Calculated properties

## cubic PdPt3Ge8 in Pm-3m, cubic
SevenNet-l3i5 (machine-learned potential) results
longitudinal speed of sound in a polycrystal: 3.248 km/s
transverse speed of sound in a polycrystal: 0.771 km/s
elastic Debye temperature: 99.34 K

## orthorhombic Mg2MoO5 in Cmcm, orthorhombic, external pressure of 10 GPa
r²SCAN results
hole mass (harmonic mean over directions): 1.586 m_e

## monoclinic Cs3RbSn4Bi4 in Cm, monoclinic, uniaxial [001] strain of -3%
r²SCAN results
energy relative to the unstrained cell: 3.595 meV/atom
uniaxial stress, positive in tension: -0.846 GPa

## SnGe4Se3Te2 in I4mm, +2% biaxial strain in the (110) plane, other dimensions held
PBEsol results
energy relative to the unstrained cell: 7.354 meV/atom
mean in-plane stress, positive in tension: 2.332 GPa

## monoclinic PdPt5 in C2/m, monoclinic, external pressure of 7.5 GPa
r²SCAN results
volume: 15 Å³ per atom

## C8H8BrNO2 in P21, +4.5% shear strain between [100] and [010]
DD-r²SCANH results
calculated band gap: 4.8 eV

## monoclinic TlAgCdS2 in P2/c, monoclinic
r²SCAN results
calculated band gap: 1.6 eV

## hexagonal Ba4Pt2AuZn in P-6m2, hexagonal
PBEsol results
volume: 37 Å³ per atom

## CTe2 in Pbcn, at 0.5 GPa
PBEsol0 results
calculated band gap: 1.8 eV

## C7H5NO5 in P-1, +1.5% biaxial strain in the (001) plane
r²SCAN+D3(BJ)-ATM results
volume: 10 Å³ per atom
lab value: unstrained C7H5NO5 (P-1): volume 9.91 Å³/atom (120 K, diffraction)

## rhombohedral Co5In2Ni in R3m, rhombohedral
r²SCAN results
spin polarisation near the Fermi level: -60.02 %
largest spin moment on one atom: 2.133 μB

## Sc6YInAl4N12 in Cm
r²SCAN results
mean distance from the Y site to its 4 nearest neighbours: 2.196 Å

## monoclinic Mg2Cd2ZnTe5 in Cm, monoclinic
B1WC results
calculated band gap: 2.3 eV

## cubic NbRu2Zn in Fm-3m, cubic
PBEsol results
formation energy: -0.2 eV per atom

## trigonal Cd3Mg3S2Te4 in P3m1, trigonal
PET-OMat-S (machine-learned potential) results
elastic constant C44: 11.13 GPa
Poisson's ratio (Hill average): 0.348
longitudinal speed of sound in a polycrystal: 3.607 km/s
transverse speed of sound in a polycrystal: 1.742 km/s
elastic Debye temperature: 184.5 K

## SrLaF5 in C2/c
PET-MAD-S 1.6 (machine-learned potential) results
remark: without LO-TO splitting
highest zone-center phonon: 414 cm⁻¹

## cotunnite-type tin(II) chloride in Pnma, orthorhombic, Pnma symmetry before optimization
rev-vdW-DF2 results
formation energy: -1.2 eV per atom
lab value: formation enthalpy -325.1 kJ/mol (298 K)

## GaAl4As5 in I-4m2, +1% uniaxial strain along [110]
PET-OMAD-S (machine-learned potential) results
volume: 23 Å³ per atom

## tetragonal MgCoPt2B in P4/mmm, tetragonal, lattice fixed to that of MgCoNi2B
MGGAC results
density of states within about 0.2 eV of the Fermi level: 0.373 states/eV per atom
spin polarisation near the Fermi level: -23.55 %
largest spin moment on one atom: 1.221 μB

## orthorhombic SiS2 in Ibam, -3% biaxial strain in the (010) plane
r²SCAN+D3(BJ) results
volume: 23 Å³ per atom
lab value: unstrained SiS2 (Ibam): volume 24.96 Å³/atom (diffraction)

## tetragonal Mn2Ag3 in I4/mmm, tetragonal
PBEsol+DMFT results
remark: not the ground state
calculated band gap: 0.0 eV

## orthorhombic C5H5Br2N in Pca2_1, orthorhombic
vdW-DF3-opt2 results
volume: 13 Å³ per atom
lab value: volume 13.58 Å³/atom (297 K, diffraction)

## triclinic C6H8Cl6Cu2N4 in P-1, triclinic
PET-OMat-S+D3(BJ) (machine-learned potential) results
remark: not the ground state
volume: 13 Å³ per atom
lab value: volume 13.16 Å³/atom (293 K, diffraction)

## orthorhombic SrMgSi in Pnma, orthorhombic, uniaxial [100] strain of +1%
HSE06 results
volume: 25 Å³ per atom

## Ca2CdO3 in P-3m1
HSE06 results
calculated smallest direct gap: 4.146 eV

## triclinic TlInSn2Bi2 in P1, triclinic
PBEsol results
remark: doubtful
density of states within about 0.4 eV of the Fermi level: 0.476 states/eV per atom

## tetragonal CaTa7O9 in P4/mmm, tetragonal
r²SCAN results
formation energy: -2.4 eV per atom

## Nb3Pt3Ge2Si in P-62m
mBEEF results
remark: doubtful: it includes the strain energy of another functional's geometry
formation energy: -0.7 eV per atom

## Nb6FeRu in Pm-3
BEEF-vdW results
density of states within about 0.2 eV of the Fermi level: 0.793 states/eV per atom
shear modulus (Hill average): 71.98 GPa
Young's modulus (Hill average): 192.6 GPa
elastic constant C11: 356.9 GPa
elastic constant C12: 118.8 GPa
elastic constant C44: 50.77 GPa

## tetragonal La4ZnCdAs8 in I-42m, tetragonal, ε = +1.5% along [100], all other strain components zero
r²SCAN results
density of states within about 0.4 eV of the Fermi level: 0.245 states/eV per atom
energy relative to the unstrained cell: 2.406 meV/atom
uniaxial stress, positive in tension: 2.101 GPa

## cubic HfAu4Zn in F-43m, cubic, lattice fixed to that of HfCu4Zn
PBEsol results
mean distance to the nearest neighbour: 2.548 Å
mean distance from the Au site to its 6 nearest neighbours: 2.411 Å

## CsHAs2MoO9 in P21/c
PBEsol results
remark: without LO-TO splitting
highest zone-center phonon: 2521 cm⁻¹